DFT results

[DFT (r2SCAN)] post-perovskite MgGeO3 (space group Cmcm), -1% biaxial strain in the (010) plane: static dielectric constant ε0 = 18; vs measured: unstrained MgGeO3 (Pbca): static permittivity 6.8 (polycrystal, microwave dielectric measurement)
[DFT (r2SCAN)] In2CdSiO6 (space group R3), in the unit cell of ZnIn2SiO6: minimum optical phonon frequency ω_min at the Γ point (imaginary modes negative) = 123.1 cm^-1, direction-averaged optical dielectric constant = 4.034, long-wavelength index of refraction (isotropic average) = 2.008, signed birefringence (nε − nω) = -0.064
[DFT (r2SCAN)] PbSrNa2Cl6 (space group R3), [11-20], [1-100] shear strain component = +2.25%: average nearest-neighbor distance = 2.784 Å, distance from strontium to the closest atom in its first coordination shell = 2.885 Å, maximum distance from Sr to its first-shell neighbors = 2.933 Å
[DFT (r2SCAN)] ordered Cs0.5K0.5HO (space group P1): highest Gamma-point phonon wavenumber of the calculated cell = 3597 cm^-1